* Co8Nb3Ti (P-4m2, No. 115): MACE-MPA-0 (machine-learned potential) shear modulus (Hill average) 67.91 GPa, Young's modulus (Hill average) 184.5 GPa, elastic constant C11 312.3 GPa, elastic constant C12 160.9 GPa, elastic constant C13 178.1 GPa, elastic constant C33 296.7 GPa
* WMoSe4, sheet, +1.5% biaxial strain in its plane: SevenNet-0 (machine-learned potential) energy relative to the unstrained cell 5.849 meV/atom, mean in-plane stress, positive in tension 1.903 N/m
* wurtzite gallium(III) phosphide: LDA volume 19.7 Å³ per atom [experimental value: GaP (F-43m): volume 20.24 Å³/atom (diffraction)]
* BiIn5Sb4 (R3m, No. 160), +2.25% uniaxial deformation along [0001]: GGA-PBEsol calculated band gap 0.00 eV
* β-silver tetraiodomercurate(II), (001) plane strained biaxially by +2.4%: GFN1-xTB (tight binding) calculated smallest direct gap 3.171 eV [experimental value: Ag2HgI4 (I-4): band gap 2.45 eV (nanostructure, diffuse reflectance)]
* silicon dioxide (Pna21, No. 33), (001) plane strained biaxially by +3%: PBE+D3(BJ) calculated smallest direct gap 5.433 eV [experimental value: unstrained SiO2 (P42/mnm): optical gap 8.75 eV (single crystal, 290 K, optical absorption threshold)]
* FeMnNiPt (Pmmm, No. 47): LDA (remark: doubtful: it includes the strain energy of another functional's geometry) formation energy 0.07 eV per atom
* AuInPdSn (F-43m, No. 216): GGA-PBE volume 20.9 Å³ per atom